At the rev-vdW-DF2 level, mercury(I) iodide (No. 139) shows a computed VBM–CBM gap of 1.15 eV. Experiment gives it a band gap of 2.37 eV (at 300 K, by optical absorption, on a single crystal).

At the revM11 level, Te2Se (P63mc) (-1.5% uniaxial strain along [0001]) shows a computed VBM–CBM gap of 4.25 eV.

According to GW (G0W0 from PBE), KO (P63/mmc) has a computed VBM–CBM gap of 5.09 eV.

At the PBE0-1/3 level, the magnesium cadmium mercury sulfide MgCd2HgS4 (No. 121) (+0.8% strain applied along the [100] axis) shows a computed VBM–CBM gap of 3.38 eV.

According to HSE06+D3(BJ), the zirconium platinum sulfide Zr2PtS6 (No. 12) (6 GPa) has a computed VBM–CBM gap of 1.12 eV.

According to HSE06+D3(BJ), C4H21NO6 (No. 11) has a computed VBM–CBM gap of 6.12 eV.

According to r2SCAN, the strontium chromium oxide SrCrO2 (No. 123) (+2% biaxial strain parallel to (100), zero out-of-plane strain) has a computed VBM–CBM gap of 0.70 eV.

At the HSE06 level, BaAg2SiO3Se (No. 35) (-2% biaxial strain parallel to (100)) shows a computed VBM–CBM gap of 1.55 eV.